Simulation summary

formula  space group  case  measured  theory  remark  result
CsKCd2OSe2  Cm  -  -  GGA-PBEsol  -  theoretical band gap 1.41 eV
ordered MgSe0.5Te0.5  P3m1  +4.5% [0001]/[1-100] shear strain  -  PET-MAD-S 1.6 (machine-learned potential)  -  E_strained − E_unstrained 2.176 meV/atom; shearing stress (τ) 0.538 GPa
AlScIn2N4  R-3m  -  -  r²SCAN  -  reciprocal of the direction-averaged inverse hole effective mass 0.593 m_e
Cd2STe  P-4m2  +1.2% uniaxial strain along [100]  -  WC  -  theoretical E_g (direct) 0.385 eV
Sc2GaN3  Immm  +2.4% biaxial strain in the (001) plane, other dimensions held  -  r²SCAN  -  theoretical band gap 1.30 eV
wurtzite InN  P63mc  +4.5% shear strain between [1-100] and [0001]  InN (F-43m): highest zone-centre phonon = 457 cm⁻¹ (film, Raman scattering)  rev-vdW-DF2  without LO-TO splitting  highest Γ-point phonon frequency 557 cm⁻¹
MgCd2HgSe4  I-42m  +2.4% biaxial strain in the (001) plane, other dimensions held  -  OFR2  -  theoretical E_g (direct) 0.704 eV
AlTiW2  P4_2/mmc  -  -  HISS  -  electronic density of states near the Fermi level (within about 0.2 eV) 0.766 states/eV per atom
Nb2SrSe6  C2/m  -  -  r²SCAN  -  average first-shell bond length around the Se site 2.546 angstrom
LuBrI2  P2_1/m  -  -  r²SCAN+D3(BJ)  -  ΔE_f -1.90 eV/atom
AsF4  P1  P = 3 GPa  -  DD-r²SCANH+SOC  -  theoretical E_g (direct) 9.120 eV
Pt8Pd2ZnHg  I4/mmm  on the lattice of Pt8Ni2ZnHg  -  vdW-DF2  -  electronic density of states near the Fermi level (within about 0.4 eV) 1.244 states/eV per atom
AuPtCa2P2  Amm2  -  -  r²SCAN+SOC  -  average volume per atom 20.3 Å^3/atom
AlPS4  I-4  -  -  PET-OMat-S (machine-learned potential)  -  Hill-averaged shear modulus G_H 13.29 GPa; Young's modulus (Voigt–Reuss–Hill average) 32.78 GPa; stiffness matrix element C11 38.58 GPa; stiffness matrix element C12 0.70 GPa; stiffness matrix element C13 19.91 GPa; stiffness matrix element C33 34.50 GPa
NbLu3N4  Cmmm  -  -  GGA-PBEsol  -  theoretical band gap 0.00 eV
Mg6TeS5  P31m  -  -  GGA-PBEsol  -  static dielectric constant ε_0 7.4
InGaN2  P3m1  -3% uniaxial strain along [0001]  In0.5Ga0.5N (alloy, wurtzite, P63mc): band gap = 1.75 eV (film, 295 K, optical absorption)  DFT-LDA  -  theoretical band gap 0.48 eV
cubic perovskite BaNbO3  Pm-3m  at 10 GPa  -  PET-OMAD-S (machine-learned potential)  -  Hill-averaged shear modulus G_H 102.5 GPa; Young's modulus (Voigt–Reuss–Hill average) 266.8 GPa; stiffness matrix element C11 419.5 GPa; stiffness matrix element C12 125.6 GPa; stiffness matrix element C44 80.32 GPa; ν_VRH 0.301
ZnAgAu2  P4/mmm  P = 16 GPa  -  r²SCAN  without LO-TO splitting  highest Γ-point phonon frequency 213 cm⁻¹
CuBC4N4  P-43m  -2.4% equibiaxial strain in (111)  -  DFT-LDA  -  average volume per atom 14.8 Å^3/atom
Ni2TaSi2  I4/mmm  -  -  MACE-MPA-0 (machine-learned potential)  -  Hill-averaged shear modulus G_H 45.88 GPa; Young's modulus (Voigt–Reuss–Hill average) 126.0 GPa; stiffness matrix element C11 184.1 GPa; stiffness matrix element C12 164.6 GPa; stiffness matrix element C13 137.0 GPa; stiffness matrix element C33 251.7 GPa
PdK2S2  Cmc2_1  -  -  r²SCAN  -  maximum zone-centre vibrational frequency of the computational cell 324.1 cm⁻¹
InSb2S  P-1  fixed InSb2Se cell  -  HSE  -  theoretical E_g (direct) 1.102 eV
GaAl5N5Sb  R3  -  -  r²SCAN  -  stiffness matrix element C13 75.09 GPa; stiffness matrix element C33 276.1 GPa; stiffness matrix element C44 68.81 GPa; ν_VRH 0.269; longitudinal sound velocity v_l (polycrystalline) 7.714 km s⁻¹; polycrystalline shear wave velocity 4.334 km s⁻¹